cubic Pd (Fm-3m, No. 225) by LDA -> elastic stiffness constant C44 83.23 GPa; vs experiment: C44 71.7 GPa (single crystal, 300 K, adiabatic)
trigonal Ge2Pb9C (P3m1, No. 156) by PET-MAD-S 1.6 (machine-learned potential) -> G_VRH 9.54 GPa, Young's modulus (Voigt–Reuss–Hill average) 26.27 GPa, elastic stiffness constant C11 44.81 GPa, elastic stiffness constant C12 26.70 GPa, elastic stiffness constant C13 31.53 GPa, elastic stiffness constant C33 54.37 GPa
trigonal In3As2Sb (P3m1, No. 156) by PBEsol -> bulk modulus K 50 GPa
orthorhombic CdHg2Te3 (Imm2, No. 44), biaxial ε_∥ = -2.4%, (001) plane by LDA -> strain energy per atom 5.276 meV per atom, half-trace of the in-plane stress tensor (compression negative) -1.068 GPa
Sc2BiFeO6 (R3), +3% biaxial strain in the (11-20) plane by LDA -> net magnetization 0.50 μB/atom
trigonal Cd6S3SeTe2 (P3m1, No. 156) by PBE -> D_calc 5.101 g/cm³, average nearest-neighbor distance 2.651 Å, lattice parameter a 4.388 Å, lattice constant c 21.57 Å, mean distance d_avg of the 4 nearest atoms from the Cd site 2.695 Å
rhombohedral ordered PdGe0.25Si0.75 (R3, No. 146) by r2SCAN -> density of states within about 0.2 eV of the Fermi energy 0.280 states/eV per atom
hexagonal W2AlN3 (P-6m2, No. 187) by r2SCAN -> density of states within about 0.2 eV of the Fermi energy 0.269 states/eV per atom
monoclinic ordered ZnSn0.5Ge0.5N2 (Pc, No. 7) by HSE06@PBE -> theoretical minimum direct band gap 1.883 eV
B2 MnZn by vdW-DF-cx -> theoretical E_g 0.00 eV
tetragonal Al3P2As (I-4m2, No. 119) by WC (remark: doubtful) -> electron band mass 0.32 m_e
Zn4SiS6 (Cc) by SevenNet-l3i5 (machine-learned potential) -> ΔE_f -0.71 eV atom⁻¹
cubic CeOTe (F-43m, No. 216) by PBEsol (remark: doubtful) -> electron band mass 5.01 m_e
trigonal W2Mo (P-3m1, No. 164), biaxial ε_∥ = +1.5%, (0001) plane by PET-MAD-S 1.6 (machine-learned potential) (remark: without LO-TO splitting) -> highest-frequency Γ mode without LO–TO splitting 192 cm⁻¹
α-quartz SiO2 by non-SCC DFTB (tight binding) -> volume per atom 12.3 Å³/atom; vs experiment: volume 12.56 Å³/atom (diffraction)
Cs3P (Fm-3m), at 2 GPa by r²SCAN+SOC -> ν_VRH 0.380